Simulation summary

When RuTlNaF₆ (F4̄3m) is calculated with SevenNet-l3i5 (machine-learned potential) (remark: without LO-TO splitting), the highest Γ-point phonon frequency is 533 cm^-1.
When Y₂La₂Ge₂O (I4/mmm) is calculated with DFT-r2SCAN (remark: without LO-TO splitting), the highest Γ-point phonon frequency is 431 cm^-1.
We ran PET-OMat-S (machine-learned potential) on mu-phase Ni₇Ta₆ (remark: without LO-TO splitting) and found that its highest Γ-point phonon frequency is 343 cm^-1.
When NbSi5C6 (P-4m2) is calculated with DFT-PBEsol (remark: without LO-TO splitting), the highest Γ-point phonon frequency is 868 cm^-1.
When Pb3ZnS2Se2 (P3m1) is calculated with MACE-MPA-0 (machine-learned potential) (remark: without LO-TO splitting), the highest Γ-point phonon frequency is 242 cm^-1.
When GaBN₂ (R3m) is calculated with PET-OMAD-S (machine-learned potential) (remark: without LO-TO splitting), the highest Γ-point phonon frequency is 1059 cm^-1.
When CH4N2O (P21212) (at 0.5 GPa) is calculated with rVV10 (remark: without LO-TO splitting), the highest Γ-point phonon frequency is 3479 cm^-1.
We ran DFT-PBEsol on Na3CrF6 (P-31c) (remark: without LO-TO splitting) and found that its highest Γ-point phonon frequency is 596 cm^-1.
We ran PET-OMat-S (machine-learned potential) on HfMnCoSn (F-43m) (remark: without LO-TO splitting) and found that its highest Γ-point phonon frequency is 236 cm^-1.
We ran r2SCAN+rVV10 on C10H24N2NiO6 (C2) (at 1 GPa) (remark: without LO-TO splitting) and found that its highest Γ-point phonon frequency is 3485 cm^-1.
We ran DFT (LDA) on Bi₂S₂Se (Immm) (remark: without LO-TO splitting) and found that its highest Γ-point phonon frequency is 229 cm^-1.
We ran DFT-PBEsol on Mn2Co3GaS8 (R-3m) (remark: not the ground state; without LO-TO splitting) and found that its highest Γ-point phonon frequency is 367 cm^-1.
When ZrTiNi2Ge4 (P4mm) is calculated with SevenNet-l3i5 (machine-learned potential) (remark: without LO-TO splitting), the highest Γ-point phonon frequency is 278 cm^-1.
We ran DFT-PBEsol on Zr₄MgN₅ (Immm) (remark: without LO-TO splitting) and found that its highest Γ-point phonon frequency is 543 cm^-1.
We ran PET-OMat-S (machine-learned potential) on Sr₂Sb₂O₇ (C2/m) (remark: without LO-TO splitting) and found that its highest Γ-point phonon frequency is 780 cm^-1.
We ran DFT-PBEsol on MnHgTe₂ (P3m1) (remark: not the ground state; without LO-TO splitting) and found that its highest Γ-point phonon frequency is 186 cm^-1.
We ran DFT-r2SCAN on GaSnNi₄Ti₂ (P4/mmm) (remark: without LO-TO splitting) and found that its highest Γ-point phonon frequency is 274 cm^-1.
We ran MACE-MPA-0 (machine-learned potential) on Rh₂NiHf₃ (P4/mmm) (remark: without LO-TO splitting) and found that its highest Γ-point phonon frequency is 129 cm^-1.
When BiAlS (Cmc2₁) is calculated with PET-OMat-S (machine-learned potential) (remark: without LO-TO splitting), the highest Γ-point phonon frequency is 414 cm^-1.
We ran PET-MAD-S 1.6 (machine-learned potential) on KAg2BiCl6 (R-3) (remark: without LO-TO splitting) and found that its highest Γ-point phonon frequency is 247 cm^-1.
We ran MEAM (force field) on Ni₂Mn (Cmcm) (remark: not the ground state; without LO-TO splitting) and found that its highest Γ-point phonon frequency is 277 cm^-1.
We ran SevenNet-0 (machine-learned potential) on Sn₂Y (P6/mmm) (remark: doubtful: it relaxed to a cell whose proportions differ from the given one's by over 8%; without LO-TO splitting) and found that its highest Γ-point phonon frequency is 82 cm^-1.
When HgPtVLi (F4̄3m) is calculated with PET-OMat-S+D3(BJ) (machine-learned potential) (remark: without LO-TO splitting), the highest Γ-point phonon frequency is 393 cm^-1.
When C6H22Br4N2Sn (P-1) (at 4 GPa) is calculated with rVV10 (remark: without LO-TO splitting), the highest Γ-point phonon frequency is 3145 cm^-1.
When GaCo₅As (P4/mmm) is calculated with PET-OMat-S (machine-learned potential) (remark: without LO-TO splitting), the highest Γ-point phonon frequency is 295 cm^-1.
We ran HSE06+D3 on CS2 (P42/mnm) (remark: without LO-TO splitting) and found that its highest Γ-point phonon frequency is 1552 cm^-1. Experiment gives CS2 (Cmce) a highest zone-centre phonon of 1530 cm⁻¹ (ATR infrared).
When NiMn₃ (I4/mmm) is calculated with MEAM (force field) (remark: without LO-TO splitting), the highest Γ-point phonon frequency is 233 cm^-1.
When K2CaCl4 (I4/mmm) is calculated with DFT-PBEsol (remark: without LO-TO splitting), the highest Γ-point phonon frequency is 314 cm^-1.
When InRuTaSc (P4mm) is calculated with DFT-PBEsol (remark: without LO-TO splitting), the highest Γ-point phonon frequency is 225 cm^-1.
When Cu₃Pt₄ (R3) is calculated with PET-MAD-S 1.6 (machine-learned potential) (remark: without LO-TO splitting), the highest Γ-point phonon frequency is 188 cm^-1.
When Al6N5P (R3) is calculated with DFT-PBEsol (remark: without LO-TO splitting), the highest Γ-point phonon frequency is 699 cm^-1.
When ScLaOS₂ (P4/nmm) is calculated with MACE-MPA-0 (machine-learned potential) (remark: without LO-TO splitting), the highest Γ-point phonon frequency is 532 cm^-1.